Simulation summary

With rev-vdW-DF2, we obtain for C15 cerium dialuminide a formation energy from the elements of -0.45 eV atom⁻¹. Experiment gives it a formation enthalpy of -39 kcal/mol, or -0.564 eV/atom (298 K).
Calculations on Au2HfAl (Fm-3m) with optB88-vdW yield a lattice constant a of 6.611 Å. In the lab, Au2HfAl (Fm-3m) shows a = 6.55 Å (Cu2AlMn type, from two-phase alloy of this nominal composition, X-ray powder diffraction).
With optB88-vdW, we obtain for orthorhombic platinum silicide (Pnma, no. 62) a cell volume per atom of 15.6 A^3/atom. When PtSi (Pnma) is measured, the volume is 14.95 Å³/atom (diffraction).
Calculations on half-Heusler titanium cobalt antimonide (F-43m, no. 216) with r²SCAN+D4 yield a formation energy from the elements of -0.67 eV atom⁻¹.